First-principles data

* orthorhombic ZrI<sub>3</sub> in Pmmn, no. 59: HSE06 heat of formation -1.1 eV atom⁻¹ [observed: ZrI3 (phase not stated): formation enthalpy = -397.48 kJ/mol, or -1.0299 eV/atom (298 K)]
* tetragonal Ta<sub>5</sub>Ge<sub>3</sub> in I4/mcm, no. 140: rVV10 heat of formation -0.3 eV atom⁻¹
* monoclinic LiSrBO<sub>3</sub> in P2<sub>1</sub>/c, no. 14: PBE0 heat of formation -2.7 eV atom⁻¹
* SrIn2As2 in P63/mmc: rVV10 heat of formation -0.6 eV atom⁻¹
* hexagonal DyCuGe in P6<sub>3</sub>mc, no. 186: LAK heat of formation -0.7 eV atom⁻¹
* eta-TiNi<sub>3</sub>: LDA heat of formation -0.5 eV atom⁻¹ [observed: formation enthalpy = -0.363 eV/atom (D024)]
* tetragonal ErAu<sub>2</sub> in I4/mmm, no. 139, at the r2SCAN geometry: RPA heat of formation -0.9 eV atom⁻¹
* Cu2MnIn in Fm-3m: revTPSS heat of formation 0.0 eV atom⁻¹
* monoclinic BaIn<sub>2</sub>O<sub>4</sub> in P2<sub>1</sub>/c, no. 14: HSE06 heat of formation -1.9 eV atom⁻¹
* orthorhombic CsOH in Cmc2<sub>1</sub>, no. 36: PET-OMat (a learned potential that was trained on PBE), at its own relaxed structure and not DFT's heat of formation -1.3 eV atom⁻¹ [observed: CsOH (Cmcm): formation enthalpy = -97.72 kcal/mol (298 K)]
* monoclinic RhSi in P2<sub>1</sub>/c, no. 14: PET-OMATPES (a learned potential that was trained on r2SCAN), at its own relaxed structure and not DFT's heat of formation -0.8 eV atom⁻¹ [observed: RhSi (P213): formation enthalpy = -122.17 kJ/mol, or -0.63312 eV/atom]
* MgAl2O4 spinel in Fd-3m: PBE heat of formation -3.0 eV atom⁻¹ [observed: formation enthalpy = -2288 kJ/mol (spinel, 298 K)]
* orthorhombic Ba<sub>5</sub>In<sub>4</sub>Te<sub>4</sub>S<sub>7</sub> in Imm2, no. 44: vdW-DF-cx heat of formation -1.4 eV atom⁻¹
* tetragonal V<sub>5</sub>Si<sub>3</sub> in I4/mcm, no. 140: PBE heat of formation -0.6 eV atom⁻¹ [observed: formation enthalpy = -472 kJ/mol (powder, calorimetry)]
* orthorhombic CsGeB<sub>3</sub>O<sub>7</sub> in Pna2<sub>1</sub>, no. 33: optB88-vdW heat of formation -2.4 eV atom⁻¹
* orthorhombic perovskite ScAlO<sub>3</sub>: HSE06+D3 heat of formation -3.5 eV atom⁻¹